First-principles data

[r2SCAN] orthorhombic MoSi₆V₂ (C222): avg. Bader charge (V) = 0.90 e, avg. Bader charge (Mo) = 0.18 e, avg. Bader charge (Si) = -0.33 e
[r2SCAN+rVV10] orthorhombic Al₄InTe₇ (Pmn2₁): electron density-of-states effective mass = 2.7 m_e, effective density of states at the conduction band edge at 300 K = 1.1e+20 cm^-3, energy separation to the next conduction band of the same spin = 0.00 eV, m_h = 3.2 m_e, m_h* (DOS) = 3.9 m_e, N_v at 300 K = 1.9e+20 cm^-3
[r2SCAN] orthorhombic Cu₅Ga₂La (Immm): formation enthalpy = -0.20 eV per atom
[r2SCAN] Ca7Al13 (P-3m1): ε_2 at 0.5 eV excluding the intraband (Drude) term = 80, ε_2 at 0.75 eV excluding the intraband (Drude) term = 50, ε_2 at 1 eV excluding the intraband (Drude) term = 41, ε_2 at 1.25 eV excluding the intraband (Drude) term = 30, ε_2 at 1.5 eV excluding the intraband (Drude) term = 22, ε_2 at 2 eV excluding the intraband (Drude) term = 19
[HSE06] monoclinic LiPaS₂Se (P2₁/m): calculated direct gap E_g^dir = 1.34 eV, calculated energy gap including spin-orbit interaction = 1.01 eV, calculated minimum direct band gap with spin-orbit coupling = 1.16 eV
[r2SCAN] orthorhombic AgAl₆Ga₃ (Cmc2₁): avg. Bader charge (Ag) = -1.15 e, avg. Bader charge (Ga) = -0.79 e, avg. Bader charge (Al) = 0.59 e
[r2SCAN] orthorhombic F₇HgTlZr (Cmcm): m_e* = 0.85 m_e
[r2SCAN] orthorhombic N₂SeSr₄ (Cmcm): Pugh's ratio B/G = 1.91, longitudinal sound velocity = 4.50 km/s, transverse sound velocity = 2.50 km/s, Debye-averaged speed of sound = 2.78 km/s, Debye temperature = 287 K, κ_L,min = 0.63 W/m·K
[r2SCAN+rVV10] orthorhombic Ag₂Se₂SnTe (Cmc2₁), 119Sn nuclear gamma resonance (NGR) spectrum: Sn Mössbauer isomer shift with respect to CaSnO₃ or SnO₂ = 1.83 mm/s, quadrupole splitting (QS) at the Sn site = 0.90 mm/s, principal component of the electric field gradient at the tin site = -9.89 ×10²¹ V/m², EFG asymmetry parameter η at the Sn site = 0.79
[r2SCAN] monoclinic CdNa₂O₄Pt (P2/m): electron mass parallel to the b-axis = 0.82 m_e, effective mass of electrons at an angle of 2° to the normal of the ab plane = 0.83 m_e, electron effective mass along a direction 2° from [100] = 1.0 m_e
[r2SCAN+rVV10] monoclinic Br₈KLi₂Pa (C2/m): E_above_hull = 75 meV/atom, E_coh = 3.54 eV per atom, density = 3.83 g/cm3, spin-orbit-corrected formation energy per atom = -1.641 eV per atom
[r2SCAN] tetragonal BaO₇Os₂Rb₂ (I4/mmm): Néel transition temperature = 457 K, T_ord (mean field) = 771 K, Weiss constant θ = -628 K, bandwidth of the spin-wave dispersion = 187 meV, spin-wave velocity v_sw (maximum) = 69 km/s
[HSE06] cubic AgRh₅S₈ (F-43m): calculated bandgap E_g for a single spin orientation = 1.01 eV
[r2SCAN] Yb4Os7Ge6 (Im-3m): density of states at the Fermi energy including spin-orbit interaction = 1.12 per eV per atom
[r2SCAN] tetragonal NiPd₃Zn₄ (I4/mmm) (remark: elastically unstable): C11 = 266 GPa, C12 = 76.9 GPa, C13 = 137 GPa, C33 = 225 GPa, C44 = 80.0 GPa, C66 = -15.8 GPa
[r2SCAN] orthorhombic CaO₃Ru (Cmcm): Pugh's ratio B/G = 1.90, longitudinal sound velocity = 7.29 km/s, transverse sound velocity = 4.05 km/s, Debye-averaged speed of sound = 4.51 km/s, Debye temperature = 601 K, κ_L,min = 1.7 W/m·K; vs lab value: Debye temperature = 607 K (polycrystal, calorimetric, low-temperature heat capacity)